DFT results

Formula, Space group, Case, Method, Remark, Highest phonon wavenumber at q = 0 (without LO–TO splitting) [cm⁻¹], lab value
Mn2Pb3Se3Te2, R-3m, -, PET-OMat-S (machine-learned potential), without LO-TO splitting, 152, -
ordered IrIn0.2Al0.8, P4/mmm, -, PET-OMAD-S (machine-learned potential), without LO-TO splitting, 417, -
Ba4Mg3Li, P4/mmm, -, PBEsol, without LO-TO splitting, 219, -
Mn5Ni7, Cmmm, -, MACE-MPA-0 (machine-learned potential), without LO-TO splitting, 201, -
C4H4N8O2, P21/c, at 3 gigapascals, HSE06+D3(BJ), without LO-TO splitting, 3414, -
Al4P3As, R3m, -, GFN1-xTB (tight binding), without LO-TO splitting, 423, -
Cd5BeSSe5, P3m1, -, PET-MAD-S 1.6 (machine-learned potential), without LO-TO splitting, 546, -
KHfCl3, P63/mmc, -, PET-OMat-S (machine-learned potential), without LO-TO splitting, 268, -
FeIrMnGa, F-43m, -, PBEsol, without LO-TO splitting, 255, -
SbIn3O6, P21/m, -, SevenNet-l3i5+D3(BJ) (machine-learned potential), without LO-TO splitting, 609, -
Dy6Al2O, Fm-3m, -, MACE-MPA-0 (machine-learned potential), without LO-TO splitting, 289, -
Ba2SnIn, Cm, -, PET-MAD-S 1.6 (machine-learned potential), without LO-TO splitting, 155, -
Ta2S5, Cmmm, -, SevenNet-l3i5 (machine-learned potential), without LO-TO splitting, 376, -
beta-tetrathiafulvalene (C6H4S4), -, at 2 gigapascals, HSE06+D3(BJ), doubtful: the cell isn't fully relaxed; without LO-TO splitting, 3271, -
La2GaTe, Cmcm, -, HSE06, without LO-TO splitting, 159, -
C2H4N2NiO4, P21/c, -, rVV10, not the ground state; without LO-TO splitting, 3463, -
Eu3Mg4Y, P4/mmm, -, r2SCAN, without LO-TO splitting, 207, -
V7Co, I4/mmm, -, HSE06, without LO-TO splitting, 338, -
NbGe7C8, P3m1, -, PET-OMat-S (machine-learned potential), without LO-TO splitting, 743, -
thortveitite-type Mn2V2O7, -, -, r2SCAN, without LO-TO splitting, 823, -
C6H8O2, C2/c, at 2 gigapascals, r2SCAN+D3(BJ), without LO-TO splitting, 3218, -
MnAl6Sn2, P-62m, -, HSE06, doubtful; without LO-TO splitting, 316, -
Cs3NaS2, P-4m2, -, PBEsol, without LO-TO splitting, 179, -
CrRh6Au, P4/mmm, -, PBEsol, without LO-TO splitting, 256, -
HfMn2Sb2, I4/mmm, -, HSEsol, without LO-TO splitting, 264, -
C22H8S6, P-1, at 1 gigapascals, r2SCAN+D3(BJ), without LO-TO splitting, 3213, -
NbCoNi, Cmcm, -, HSE06, without LO-TO splitting, 318, -
Hf5Al2N3, R-3m, -, PET-MAD-S 1.6 (machine-learned potential), without LO-TO splitting, 546, -
Zr5Cu3, P4/mmm, -, PBEsol, without LO-TO splitting, 211, -
ordered Ba3Mg0.5Hg0.5, I4/mmm, -, PET-OMat-S (machine-learned potential), without LO-TO splitting, 147, -
t-Se, -, "uniaxial ε_[11-20] = +4.5%, ε⊥ = 0", vdW-DF2, without LO-TO splitting, 193, "unstrained Se (trigonal, P3121): highest zone-centre phonon 233 cm⁻¹ (vibrational spectroscopy)"
Pd4Ag5, Immm, -, r2SCAN, without LO-TO splitting, 177, -